DFT results

1. F3 O1 Pa1 [Cc, #9]: HSE theoretical bandgap 5.04 eV
2. As2 Br3 Cs3 F6 [P321, #150]: HSE theoretical bandgap 4.11 eV
3. Pd5 Sb3 Sr1 [Cmcm, #63]: r²SCAN theoretical bandgap 0.00 eV
4. K₂WO₄ (potassium tungstate) [C2/m, #12]: HSE theoretical bandgap 6.19 eV
5. Ge1 K2 O2 S1 [C2/m, #12]: HSE theoretical bandgap 4.27 eV
6. Mn2FeCrO6 [R3]: r²SCAN theoretical bandgap 0.06 eV
7. Ca3 Na1 O6 Os1 [R3̄c, #167]: r²SCAN theoretical bandgap 1.45 eV
8. Ag1 Au1 Bi2 S4 [C2/c, #15]: HSE theoretical bandgap 1.67 eV
9. Cu1 I2 In1 [I4/mcm, #140]: HSE theoretical bandgap 0.91 eV
10. Cs1 K1 Rb1 Te3 [Amm2, #38]: DD-r2SCANH with spin-orbit coupling theoretical bandgap 1.73 eV
11. Cu11 Pt6 Y2 [R3̄m, #166]: r²SCAN theoretical bandgap 0.00 eV
12. Lu4Cd3O9 [C2/m]: r²SCAN theoretical bandgap 2.59 eV
13. CrVO4-type gallium phosphate: r2SCAN0 theoretical bandgap 6.80 eV [observed: GaPO4 (P3121): band gap 7.1 eV]
14. Rb2SbBrCl4 [Cm]: DD-RSH-CAM with spin-orbit coupling theoretical bandgap 5.51 eV
15. NaCl3 [Cmcm]: r²SCAN theoretical bandgap 3.11 eV
16. Ca1 Pb1 Sr1 [Pnma, #62], start: HSE06: GW (G₀W₀@HSE06) theoretical bandgap 0.80 eV
17. As1 Ga4 P4 Tl1 [I4̄, #82]: an optimally tuned hybrid with spin-orbit coupling theoretical bandgap 1.81 eV
18. F4 Mg1 Mn1 [I4₁md, #109]: r2SCAN+U+rVV10 theoretical bandgap 4.05 eV
19. LiCoGaH5 [P21/m]: HSE theoretical bandgap 0.74 eV
20. Ag1 Cs1 O2 [Cmcm, #63]: HSE theoretical bandgap 2.77 eV
21. H5 Mn1 Rb3 [I4/mcm, #140]: r²SCAN theoretical bandgap 2.82 eV
22. Ba1 Rh2 Sn2 Sr1 [P4/nmm, #129]: r²SCAN theoretical bandgap 0.00 eV
23. Ba3Y2Sc2O9 [R-3]: GGA-PBE theoretical bandgap 3.39 eV
24. KNa5O3 [P3m1]: r2SCAN+rVV10 theoretical bandgap 1.82 eV